Simulation summary

[HSE06@PBE] Ga2PAs (space group P3m1): computed energy gap = 1.6 eV; vs measured: Ga2PAs (alloy, F-43m): band gap = 2.0 eV (300 K)